We ran SevenNet-0 (machine-learned potential) on intermetallic Fe2Co3Ni3 [P-4m2, No. 115] and found that its formation energy is -0.02 eV/atom.
When ZnSnN2 (zinc tin nitride) [P-6m2, No. 187] is calculated with PET-OMat-S (machine-learned potential) (remark: doubtful: it includes the strain energy of another functional's geometry), the formation energy is 0.73 eV/atom.
When ordered In0.625Ga0.375Te [P3m1, No. 156] is calculated with rev-vdW-DF2, the formation energy is -0.29 eV/atom.
When TiSiC2 [P63mc, No. 186] is calculated with SevenNet-l3i5+D3(BJ) (machine-learned potential), the formation energy is -0.11 eV/atom.
When PtRuGeSi [Pmc21, No. 26] is calculated with PBE, the formation energy is -0.51 eV/atom.
When SnSi2Ge3 [P3m1, No. 156] is calculated with PBE (remark: doubtful: it includes the strain energy of another functional's geometry), the formation energy is 0.10 eV/atom.
We ran PBEsol on ordered Ca0.5Sr0.5SnSe3 [Imm2, No. 44] and found that its formation energy is -0.85 eV/atom.
When the tungsten rhenium oxide WReO6 [P4/mmm, No. 123] is calculated with LAK (remark: doubtful: it includes the strain energy of another functional's geometry), the formation energy is -2.04 eV/atom.
When PbSi2CGe2 [P3m1, No. 156] is calculated with PBE (remark: doubtful: it includes the strain energy of another functional's geometry), the formation energy is 0.27 eV/atom.
We ran PBE+U on CsNiGeO4 [P63, No. 173] and found that its formation energy is -1.65 eV/atom.
When the titanium vanadium tin selenide Ti2VSnSe8 [P-3m1, No. 164] is calculated with vdW-DF-cx (remark: doubtful: it includes the strain energy of another functional's geometry), the formation energy is -0.84 eV/atom.
We ran PET-OMAD-S (machine-learned potential) on ordered AuAg2Cl2.5Br0.5 [P3m1, No. 156] (remark: doubtful: it relaxed to a cell whose proportions differ from the given one's by over 8%) and found that its formation energy is -0.21 eV/atom.
When Cs4K2Mn2O7 [P21/c] is calculated with PBE+U, the formation energy is -1.72 eV/atom.
We ran PBEsol on intermetallic MgZrRuGa [F-43m, No. 216] and found that its formation energy is -0.32 eV/atom.
We ran WC on ordered In0.5Ga0.5P0.5As0.5 [Pmm2, No. 25] and found that its formation energy is -0.26 eV/atom.
We ran PBEsol on Ga2PAs [Cm] and found that its formation energy is -0.35 eV/atom.
We ran PET-OMat-S (machine-learned potential) on HfTiGa4 [Pmmm] and found that its formation energy is -0.29 eV/atom.
As measured, TiAl3 (I4/mmm) has a formation enthalpy of -147.7 kJ/mol (298 K, direct reaction calorimetry). When L12 TiAl3 [Pm-3m] is calculated with PET-OMat-S (machine-learned potential), the formation energy is -0.38 eV/atom.
When ordered Zr0.5Ti0.5Se2 [Pmmn, No. 59] is calculated with PBE, the formation energy is -1.11 eV/atom.
We ran PBE on intermetallic FeNi6Al [P4/mmm, No. 123] and found that its formation energy is -0.26 eV/atom.
When ordered NbAs0.25P0.75 [P1, No. 1] is calculated with PBE, the formation energy is -0.95 eV/atom.
When ordered Sn0.25Ge0.75Te [C2/m, No. 12] is calculated with PET-OMAD-S (machine-learned potential), the formation energy is -0.14 eV/atom.
We ran SevenNet-0 (machine-learned potential) on the barium lead tin oxide Ba2PbSn3O9 [P4/mmm, No. 123] and found that its formation energy is -1.95 eV/atom.
Experimentally, GaAs (zincblende, F-43m) has a formation enthalpy of -74 kJ/mol. We ran PBE on wurtzite gallium monoarsenide [P63mc, No. 186] and found that its formation energy is -0.34 eV/atom.
When cubic Rb3Bi [Fm-3m, No. 225] is calculated with r2SCAN+D4 (remark: doubtful: it includes the strain energy of another functional's geometry), the formation energy is -0.45 eV/atom.
We ran LDA on Sr2SnRuO6 [P4/mmm] (remark: doubtful) and found that its formation energy is -2.35 eV/atom.
We ran PBE on the lead bismuth niobium oxide Pb2BiNbO6 [P4/mmm, No. 123] and found that its formation energy is -1.54 eV/atom.
Experiment gives ZrO2 (monoclinic, P21/c) a formation enthalpy of -258.5 kcal/mol (298 K). When ferroelectric orthorhombic zirconium(IV) oxide is calculated with LDA (remark: doubtful: it includes the strain energy of another functional's geometry), the formation energy is -3.82 eV/atom.
We ran PBE on intermetallic Nb6AlBi [Pm-3, No. 200] (remark: doubtful: it includes the strain energy of another functional's geometry) and found that its formation energy is -0.07 eV/atom.
We ran PET-OMat-S (machine-learned potential) on the hafnium tungsten telluride HfWTe4 [P2/m, No. 10] (remark: doubtful: it includes the strain energy of another functional's geometry) and found that its formation energy is -0.31 eV/atom.
We ran r2SCAN+D3(BJ) on PbSiAs2 [R3m, No. 160] and found that its formation energy is 0.05 eV/atom.
When ordered W0.5Mo0.5Co3 [P-6m2, No. 187] is calculated with PET-OMat-S (machine-learned potential), the formation energy is -0.08 eV/atom.